Computed values

At the r²SCAN level, AlCuIn2Li2Te6 in I-42d shows a bulk modulus B_0 of 35 GPa.
At the r²SCAN+D4 level, HgV2O6 (mercury vanadium oxide) in C2/m shows a bulk modulus B_0 of 70 GPa.
At the r²SCAN+rVV10 level, Rb4Mg3Hg3Te8 (rubidium magnesium mercury telluride) in P-1 shows a bulk modulus B_0 of 20 GPa.
At the r²SCAN level, Cs3Fe4Co2As6 (cesium iron cobalt arsenide) in Immm shows a bulk modulus B_0 of 34 GPa.
At the r²SCAN level, MnSi (manganese silicide) in P4/mmm shows a bulk modulus B_0 of 131 GPa. As measured, MnSi (P213) has a bulk modulus of 164 GPa.
At the r²SCAN+rVV10 level, Cu2Ga2SeTe3 in C2 shows a bulk modulus B_0 of 61 GPa.
According to r²SCAN+U, Ca2AlVO6 (calcium aluminum vanadium oxide) in P21/c has a bulk modulus B_0 of 198 GPa.
At the GGA-PBEsol level, YScSe2 (yttrium scandium selenide) in R-3m shows a bulk modulus B_0 of 89 GPa.
According to r²SCAN+U, perovskite MnO3V has a bulk modulus B_0 of 198 GPa.
At the r²SCAN level, orthorhombic B12C2Mg shows a bulk modulus B_0 of 234 GPa.
At the r²SCAN level, MgAu2O4 in C2/c shows a bulk modulus B_0 of 112 GPa.
At the r²SCAN+rVV10 level, Tl4Ge8S3 in P-3m1 shows a bulk modulus B_0 of 36 GPa.
At the r²SCAN+rVV10 level, GeSe2 in P21/c shows a bulk modulus B_0 of 16 GPa.
According to r²SCAN+rVV10, C29H4 in P-1 has a bulk modulus B_0 of 145 GPa.
According to r²SCAN+rVV10, Bi2S2Se in Pnma has a bulk modulus B_0 of 36 GPa.
According to r²SCAN+rVV10, MgBe3Se4 (magnesium beryllium selenide) in I-42m has a bulk modulus B_0 of 72 GPa.
At the r²SCAN level, Y2Zr2O7 (yttrium zirconium oxide) in P-1 shows a bulk modulus B_0 of 168 GPa.
According to r²SCAN, LiMg2Ag in Fm-3m has a bulk modulus B_0 of 49 GPa.
At the r²SCAN+rVV10 level, I3OTa in P21/m shows a bulk modulus B_0 of 24 GPa.
At the GGA-PBEsol level, Pb2SnTa4O13 in Cm shows a bulk modulus B_0 of 116 GPa.
At the r²SCAN level, Zr2TiN (zirconium titanium nitride) in Immm shows a bulk modulus B_0 of 148 GPa.
At the GGA-PBEsol level, Sc3BN in R-3m shows a bulk modulus B_0 of 109 GPa.
According to r²SCAN, YMn2H in C2/m has a bulk modulus B_0 of 56 GPa.
At the r²SCAN+U level, Na2CuO2 in Immm shows a bulk modulus B_0 of 74 GPa.
According to r²SCAN, Li2HoYMg2W2N8 in P1 has a bulk modulus B_0 of 82 GPa.
At the r²SCAN level, Bi2MgO6 in Pbcn shows a bulk modulus B_0 of 137 GPa.
According to r²SCAN, Na4SnO4 (sodium tin oxide) in P-1 has a bulk modulus B_0 of 54 GPa.
At the r²SCAN level, Hf4C3 (hafnium carbide) in R-3m (spin-unpolarized) shows a bulk modulus B_0 of 187 GPa.
At the r²SCAN level, C2GeV3 in P63/mmc shows a bulk modulus B_0 of 201 GPa.
At the r²SCAN level, K2MgGeO4 in Pca21 shows a bulk modulus B_0 of 59 GPa.
According to r²SCAN+U, NaCuO (sodium copper oxide) in I4/mmm has a bulk modulus B_0 of 53 GPa.
At the r²SCAN level, CuTa2O6 in P21/c shows a bulk modulus B_0 of 125 GPa.